CsInSCl2 [Pnma]
functional: an optimally tuned hybrid (PBE-based, with a spin-orbit correction)
calculated E_g^dir − E_g (optimally tuned hybrid): 0.06 eV

Ti3Tc2Si3C [P63/mcm]
functional: PBEsol, quasi-harmonic to first order
average linear thermal expansion coefficient at 300 K (PBEsol): 7.3 ×10⁻⁶ K⁻¹
average linear thermal expansion coefficient from 300 to 1000 K calculated with PBEsol: 8.3 ×10⁻⁶ K⁻¹
Grüneisen γ (PBEsol, 300 K): 1.69
PBEsol thermal pressure coefficient at 300 K: 4.60 MPa/K

Hg3(BO3)2 (mercury(II) orthoborate) [R-3c]
functional: r2SCAN with independent particles and HSE06's gap, at 589 nm
double refraction at 589 nm (if that is longer than the direct-gap wavelength): 0.284
n at 589 nm (for ħω < direct E_g): 1.99

Nb2Se3 [P21/m]
functional: r2SCAN, for the best-conducting or the mean polarisation
lowest plasmon resonance energy (max-conductivity or avg. polarization): 21.43 eV

NaLiTe [Pnma]
functional: HSE06+D3
calculated minimum direct band gap: 3.62 eV
crystallographic density D_x: 3.95 g/cm^3
decomposition energy (negative if stable): -54 meV atom⁻¹

Li3MnCuAs2 [P63mc]
functional: r2SCAN
energy separation to the next band at the valence band maximum: 0.01 eV
minimum interband spacing to the next-higher band over near-edge electron states: 0.00 eV
closest approach in energy of the top valence band to the next lower band around the VBM: 0.00 eV
energy separation between the CBM and the opposite-spin conduction band edge: 0.00 eV
splitting between the spin-up and spin-down valence band maxima: 0.00 eV

NaPdAg6 [Fm-3m]
functional: r2SCAN
E_form: 0.0 eV per atom

CaRe2O8 (calcium perrhenate) [I-4]
functional: r2SCAN
low-frequency dielectric constant: 7

Zr2CS (zirconium sulfocarbide) [R-3m]
functional: r2SCAN
volume per atom: 16 Å³/atom
experiment: Zr2CS (P63/mmc): volume 15.12 Å³/atom (diffraction)

BSeCl [Pnma]
functional: r2SCAN+rVV10
crystallographic density D_x: 3.01 g/cm^3
atomisation energy per atom: 4.02 eV per atom

Pt2GaAl2 [P-3m1], wavelength: 633, thickness: 10
functional: PBE, for the best-conducting or the mean polarisation
lowest plasmon resonance energy (max-conductivity or avg. polarization): 17.43 eV

ordered TiNI0.5Br0.5 [Pmm2]
functional: r2SCAN
E_form: -1.5 eV per atom

ZrICl [P2/m]
functional: r2SCAN+rVV10
volume per atom: 26 Å³/atom

TlRu3Te3 [P63/m]
functional: r2SCAN+rVV10
crystallographic density D_x: 8.83 g/cm^3
atomisation energy per atom: 4.35 eV per atom
N(E_F): 0.79 per eV per atom

Hg2MoO4 (mercury(I) molybdate) [P2/c]
functional: r2SCAN+U+rVV10
E_form: -1.2 eV per atom

YRh2Zn [P4/mmm]
functional: r2SCAN
highest Γ-point phonon frequency without LO–TO splitting: 216 cm⁻¹
lowest optical phonon frequency: 96 cm⁻¹
Y vibrational wavenumber (in phase with its own images): 163 cm⁻¹

CdNb2O6 (cadmium metaniobate) [P-3]
functional: HSE06, of the electrons alone, at long wavelengths
birefringence: 0.327
refractive index: 2.085

LaPd5 [P6/mmm]
functional: PBEsol
net magnetic moment μ: 0.0 Bohr magnetons per atom

KNbS2 [P63/mmc]
functional: HSE06
calculated minimum direct band gap: 1.65 eV

AuSiSb [R3m]
functional: r2SCAN
E_form: 0.1 eV per atom

Tl4Hg3F4 [Pmm2]
functional: HSE06
calculated bandgap: 0.9 eV

InAlO3 [R3c]
functional: r2SCAN
crystallographic density D_x: 6.20 g/cm^3
decomposition energy (negative if stable): 60 meV atom⁻¹
atomisation energy per atom: 5.42 eV per atom

Rb3PSe4 [R3c]
functional: r2SCAN
crystallographic density D_x: 3.62 g/cm^3
decomposition energy (negative if stable): 33 meV atom⁻¹
atomisation energy per atom: 2.99 eV per atom

Yb3Rh3Ga8 [Immm]
functional: PBEsol, quasi-harmonic to first order
average linear thermal expansion coefficient from 300 to 1000 K calculated with PBEsol: 15.2 ×10⁻⁶ K⁻¹
average linear thermal expansion coefficient at 300 K (PBEsol): 14.6 ×10⁻⁶ K⁻¹
Grüneisen γ (PBEsol, 300 K): 1.70
PBEsol thermal pressure coefficient at 300 K: 3.97 MPa/K